Calculated properties

Crystal; Space group; System; Functional; Remark; Result; measured
YNi2; Fd-3m; -; r2SCAN; -; magnetization M 0.0 Bohr magnetons per atom; -
inverse Heusler Fe2CoSi; F-43m; -; r²SCAN+DMFT at 600 K with a fixed double counting; -; "DMFT-calculated visible light transmission (VLT) through a 10 nm metal layer 22 %; band gap in the paramagnetic state (DMFT optics) 0.0 eV; ∫σ_DMFT(ω)dω/∫σ_band(ω)dω for ħω below 0.5 eV 70 %; α(5000 nm) from DMFT 22.7 per μm; R(5000 nm) from DMFT 80 %; share of incident solar energy absorbed by a flat surface in DMFT 40 %"; -
TlPbMn2SeBr5; Amm2; wavelength: 193; HSE06; -; "HSE06 refractive index at 193 nm 2.07; birefringence at 193 nm from the HSE06 band structure 0.198"; -
NiGa2; Fm-3m; spin-orbit: if heavy; anisotropic Eliashberg theory in r²SCAN; -; superconducting transition temperature from anisotropic Eliashberg theory in r2SCAN, including any correction for spin-orbit coupling 0.4 K; -
BaTi2VCo3Sb4; R3m; -; r2SCAN; -; average volume per atom 20 Å³ per atom; -
ordered YTe0.25Se0.75; I4/mmm; -; r²SCAN+rVV10; -; average volume per atom 25 Å³ per atom; -
CsBa5Ta4Nb2O18; Pmmm; -; PBEsol; -; magnetization M 0.0 Bohr magnetons per atom; -
Sn2SeS; R3m; -; HSE06; -; average volume per atom 27 Å³ per atom; -
InBr3; P-3; -; HSE06; -; theoretical energy gap 2.5 eV; -
NaCaIn2S4; Imma; -; r2SCAN; -; "mass per unit volume 3.94 g cm⁻³; E_compound − E_competing phases 133 meV per atom; cohesive energy (E_coh) 3.68 eV atom⁻¹; electronic DOS g(EF) 0.21 per eV per atom"; -
PtP2; R-3m; -; HSE06+D3; -; ΔEf -0.6 eV atom⁻¹; -
B-type Tm2O3; -; -; HSE06; 4f levels left out; theoretical energy gap 5.8 eV; Tm2O3 (Ia-3): band gap 5.4 eV (optical edge)
(10-1) Sc6O5N surface; C2/m; -; r2SCAN; -; specific surface energy 1.2 J/m²; -
LaAlN2; Pna21; -; r2SCAN; -; "high-frequency relative permittivity 6.32; frequency of the lowest Γ-point optical mode 13 cm-1; maximum phonon frequency ω_max at Γ (with NAC) 784 cm-1; average frequency ω_avg of the polar lattice vibrations 221 cm-1"; -
WSb2O6; Pc; -; r²SCAN, at 0 K, by one route; -; spontaneous polarization 32.7 μC/cm2; -
Pd5Cu2In2; Cmcm; -; r2SCAN; -; bulk modulus B0 157 GPa; -
ErBO3; P-1; -; PBE0; -; ΔEf -3.2 eV atom⁻¹; -
TiV2O4; Pnma; -; r²SCAN+U; -; "theoretical EP at the smallest direct gap 0.00 eV; theoretical blueshift of the optical absorption onset from the electronic band gap 0.22 eV; birefringence value (Δn) at λ = 589 nm 0.608; 589 nm refractive index 2.99"; -
NaLiMnTe2; P3m1; -; HSE06; -; theoretical minimum vertical gap between the valence and conduction bands 2.70 eV; -
Ca5MgZn8O2N8; R-3m; -; Meep, on r²SCAN with the gap of HSE06; -; "wire grid polarizer contrast ratio at 193 nm 42.5 dB; transmittance of the wire-grid polariser at a wavelength of 193 nm 27 %"; -
Ni2In-type SrF2; -; -; BSE on r²SCAN; -; "X-ray linear dichroism (XLD) at the fluorine K edge 2.68 Mb; E_CBM − E_peak for the first F K-edge XANES peak (BSE) 0.9 eV"; -
Bi4WO8Te; Ima2; -; r2SCAN; -; ΔEf -1.5 eV atom⁻¹; -
B2O3; Pbcn; -; r2SCAN; -; "mass per unit volume 3.09 g cm⁻³; E_compound − E_competing phases 23 meV per atom; cohesive energy (E_coh) 6.70 eV atom⁻¹"; "B2O3 (amorphous): density 1.8 g/cm³ (ambient conditions); B2O3 (hexagonal, P3121): cohesive energy 6.4718 eV per atom (0 K)"
ordered Sn0.75Ge0.25; Pna21; temperature: 300, bands: hse06; derived from Boltzmann transport at a constant relaxation time (r²SCAN's bands fitted to HSE06's, with spin-orbit coupling), and from Boltzmann transport with scattering in proportion to the density of states (r²SCAN's bands fitted to HSE06's, with spin-orbit coupling); -; intrinsic (undoped) Seebeck coefficient S at 300 K (consensus of both models) -71 μV K⁻¹; -
Ti4NbCN4; I4/mmm; -; linear response in r²SCAN; -; λep 0.86; -
VFe2Al3; P-3m1; -; r2SCAN; -; average volume per atom 13 Å³ per atom; -
Li2SrGeTe4; I-42m; -; HSE06+D3; -; "theoretical minimum vertical gap between the valence and conduction bands 0.59 eV; mass per unit volume 5.04 g cm⁻³"; -
KMg2ScSe2S2; P-3m1; -; r2SCAN; -; average volume per atom 25 Å³ per atom; -
InPb3Bi; Cm; (010) surface; r²SCAN+rVV10; -; specific surface energy 0.5 J/m²; -
rosiaite-type SrSb2O6; -; -; r²SCAN+rVV10; -; average volume per atom 14 Å³ per atom; volume 14.35 Å³/atom (294 K, diffraction)
RbTe2O6; R-3m; -; HSE06; -; theoretical minimum vertical gap between the valence and conduction bands 1.72 eV; -
Li2LaScHg2Sb4; P-3m1; -; r2SCAN; -; average volume per atom 27 Å³ per atom; -